Simulation summary

Crystal & Space group & Case & Theory & Remark & Heat of formation [eV atom⁻¹] & expt. \\
\hline
RuGa2 & Fddd & - & PET-OMat-S+D3(BJ) (machine-learned potential) & - & -0.4 & formation enthalpy -123 kJ/mol (give or take 0.017, by direct synthesis calorimetry) \\
SrNiSiN & P4/nmm, tetragonal & - & LDA & doubtful: it includes the strain energy of another functional's geometry & -1.0 & - \\
Hf3CoSi3 & C2/m, monoclinic & - & MACE-MPA-0 (machine-learned potential) & - & -0.9 & - \\
Ag3Al & P-6m2, hexagonal & - & PBEsol & - & -0.1 & - \\
Zr8OsRu & P-1, triclinic & - & LDA & doubtful: it includes the strain energy of another functional's geometry & -0.2 & - \\
La2TeH4 & R-3m, rhombohedral & - & HSE06 & - & -1.0 & - \\
YAg2Al & Fm-3m, cubic & - & PBEsol & - & -0.4 & - \\
BaSrZn6In & P3m1, trigonal & - & SevenNet-l3i5 (machine-learned potential) & - & -0.2 & - \\
In2Al3P2As3 & C2 & - & r²SCAN+SOC & doubtful: it includes the strain energy of another functional's geometry & -0.6 & - \\
Hf8AlGa3S2 & P1 & - & PBEsol & - & -0.8 & - \\
ordered W0.5Mo0.5Ge0.5Si1.5 & Cmcm, orthorhombic & - & PBEsol & - & -0.4 & - \\
Sc2As & P-62m & - & PET-MAD-S 1.6 (machine-learned potential) & - & -1.1 & - \\
In3Ga3S2Te4 & Cm, monoclinic & - & PET-MAD-S 1.6+D3(BJ) (machine-learned potential) & - & -0.5 & - \\
Ba2Al3GaO8 & P3 & - & SevenNet-0+D3(BJ) (machine-learned potential) & - & -2.9 & - \\
ScSe5 & Cmcm, orthorhombic & 2D form, 1L & LDA & doubtful: it includes the strain energy of another functional's geometry & -0.6 & - \\
ordered Mg0.2Cd0.8S0.6Te0.2Se0.2 & Pm, monoclinic & - & HSE06 & - & -0.8 & - \\